We ran PBE0@PBE on BiInGa2O6 (R3, no. 146) and found that its computed smallest direct gap is 4.301 eV.
We ran HSE06@PBE on NaMgBO3 (C2/c) (+0.5% uniaxial strain along [100]) and found that its computed smallest direct gap is 5.337 eV.
We ran HSE06@PBE on Na3SbS4 (I-43m) (at 1 GPa) and found that its computed smallest direct gap is 3.097 eV.
We ran PBE0@PBE on MgSb2O6 (P42/mnm) (+3% biaxial strain in the (001) plane) and found that its computed smallest direct gap is 3.188 eV. As measured, unstrained MgSb2O6 (P42/mnm) has an optical gap of 4.05 eV (the middle of three measurements from 3.86 to 4.3 eV, at an unstated temperature).
When Sb2S3 (R-3m) is calculated with TASK, the computed smallest direct gap is 0.796 eV. As measured, Sb2S3 (Pnma) has a smallest direct gap of 1.72 eV (single crystal, optical absorption).
When a 2D sheet of PbSnI4 is calculated with HSE06@PBE, the computed smallest direct gap is 3.176 eV.
We ran PW91 on GaBAs2 (R3m, no. 160) (remark: doubtful: the gap is so narrow that the bands may be crossed or inverted) and found that its computed smallest direct gap is 0.131 eV.
When ScAlO3 (R-3, no. 148) is calculated with LDA, the computed smallest direct gap is 4.540 eV.
We ran PBE on a 2D sheet of ordered GeS0.5Se0.5 (biaxially strained in plane by -2%) and found that its computed smallest direct gap is 0.963 eV.
When CdZn3O4 (P3m1) is calculated with mBJ, the computed smallest direct gap is 1.774 eV. Experiment gives CdZn3O4 (alloy, P63mc) a band gap of 2.46 eV (film, near-band-edge luminescence).
When CuMn2BiSe4 (Cm) (+2% uniaxial strain along [010]) is calculated with LDA, the computed smallest direct gap is 0.681 eV.
When orthorhombic perovskite BaTiO3 (biaxially strained by -1.5% in the (010) plane) is calculated with GW (G₀W₀@PBE), the computed smallest direct gap is 3.830 eV. When unstrained BaTiO3 (tetragonal, P4mm) is measured, the smallest direct gap is 3.13 eV (single crystal, 298 K, from k^2 extrapolation, optical absorption edge).
We ran r2SCAN on MgZnO2 (Cmmm) and found that its computed smallest direct gap is 2.602 eV. When MgZnO2 (alloy, P63mc) is measured, the band gap is 4.5 eV (film).
When SrS (Fm-3m, no. 225) (fixed SrSe cell) is calculated with GW (G₀W₀@LDA), the computed smallest direct gap is 4.441 eV. In the lab, unstrained SrS (NaCl structure, Fm-3m) shows a smallest direct gap of 4.83 eV (2 K, at X).
When CsHgSbSe3 (Cmc21) (+2% biaxial strain in the (100) plane, other dimensions held) is calculated with PBE0@PBE, the computed smallest direct gap is 2.475 eV. Experiment gives unstrained CsHgSbSe3 (Cmcm) a band gap of 1.6 eV (powder, diffuse reflectance).
When ordered Ga0.5Al0.5Sb (P3m1, no. 156) (biaxially strained by -1.5% in the (11-20) plane) is calculated with WC (remark: doubtful: the gap is so narrow that the bands may be crossed or inverted), the computed smallest direct gap is 0.043 eV.
We ran HSE06@PBE on GaTe (R3m, no. 160) and found that its computed smallest direct gap is 1.266 eV. In experiments on GaTe (P63/mmc), the smallest direct gap is 1.45 eV (film, optical transmission).
When ordered W0.5Mo0.5S1.5Te0.5 (P3m1, no. 156) (under +0.75% shear between [1-100] and [0001]) is calculated with PBE0@PBE, the computed smallest direct gap is 2.472 eV.
When Sc2Y2AlN5 (R3m, no. 160) is calculated with r2SCAN, the computed smallest direct gap is 1.498 eV.
We ran GW (G₀W₀@PBE) on zinc-blende GaP (F-43m, no. 216) (biaxially strained by -2% in the (001) plane) and found that its computed smallest direct gap is 2.459 eV. In experiments on unstrained GaP (F-43m), the smallest direct gap is 2.77 eV (E0 transition).
When alpha-Al2O3 is calculated with HSE06, the computed smallest direct gap is 7.684 eV. Experiment gives it a band gap of 9.0 eV.
We ran GW (G₀W₀@PBE) on zinc-blende GaSb (F-43m) and found that its computed smallest direct gap is 1.074 eV. Experiment gives GaSb (F-43m) a band gap of 0.67 eV (298 K).
When SnSi5C6 (P3m1, no. 156) (uniaxial strain ε = +3% along [0001]) is calculated with TPSS, the computed smallest direct gap is 1.897 eV.
When GeSi2O6 (C222, no. 21) is calculated with PBE0@PBE, the computed smallest direct gap is 7.392 eV.